When Ta₂NbWO₈ (C2/m) is calculated with PET-OMat-S (machine-learned potential), the lowest optical phonon frequency at Γ (imaginary shown as negative) is -105.1 cm^-1.
We ran PBEsol on silica (Pna2₁) (+1.6% [001] uniaxial strain) and found that its unit-cell parameter a is 5.078 Å, its unit-cell edge length b is 7.050 Å, its lattice constant c is 5.120 Å, its density ρ is 2.177 g cm⁻³, its mean nearest-neighbor separation is 1.618 Å and its minimum first-shell coordination distance d_min of O is 1.618 Å. In the lab, unstrained SiO2 (hexagonal) shows a density of 2650 kg/m³ (298 K).
When NbCrN (P4/nmm) is calculated with PBE, the N(E) within ~0.2 eV of EF is 0.395 states/eV per atom.
When ZrMoSe₂Te₂ (P3m1) is calculated with PBE+D3(BJ), the volume is 24.0 Å³ per atom.
When La₂FeAlO₆ (P4/mmm) is calculated with PET-OMat-S (machine-learned potential) (remark: without LO-TO splitting), the top zone-centre optical mode is 679 cm^-1.
When InAl₂As₃ (I-4m2) is calculated with GW (G₀W₀@PBE), the theoretical Eg is 1.90 eV.
We ran PBE+D3(BJ) on Sb₂SSeI₂ (Pmn2₁) (-3% (001) biaxial strain, out-of-plane dimension fixed) and found that its reciprocal of the direction-averaged inverse hole effective mass is 0.884 m_e, its energy relative to the unstrained structure is 11.42 meV/atom and its half-trace of the in-plane stress tensor (compression negative) is -2.207 GPa.
When NbMo (I4₁/amd) is calculated with MACE-MPA-0 (machine-learned potential), the volume is 16.8 Å³ per atom.
When simple cubic antimony (under 1.5 GPa pressure) is calculated with MACE-MPA-0 (machine-learned potential), the volume is 29.1 Å³ per atom. Experimentally, Sb (Pm-3m) at ambient pressure has a volume of 31.55 Å³/atom (diffraction).
We ran PET-OMAD-S (machine-learned potential) on InGaB₂N₄ (R3m) and found that its formation energy is -0.27 eV per atom.
When a two-dimensional structure of BiSbSe₃ is calculated with LDA, the VBM depth below vacuum is 5.81 eV.
When IrNiSi2 (P4mm) is calculated with LDA, the volume is 12.4 Å³ per atom.
When CsCl-type ruthenium aluminide (-1.2% [110] uniaxial strain) is calculated with PET-MAD-S 1.6 (machine-learned potential) (remark: without LO-TO splitting), the top zone-centre optical mode is 334 cm^-1.
When La₃Ti₂N₃O₄ (I-4m2) (under 4 GPa pressure) is calculated with PBEsol, the conduction-band effective mass is 0.42 m_e.
When 8H-zinc sulfide (under biaxial strain of +1.6% in the (0001) plane) is calculated with r2SCAN, the volume is 20.0 Å³ per atom. Experiment gives unstrained ZnS (8-layer polytype, P63mc) a volume of 19.71 Å³/atom (diffraction).
When AlPN2 (R3m) is calculated with TPSS, the volume is 10.5 Å³ per atom.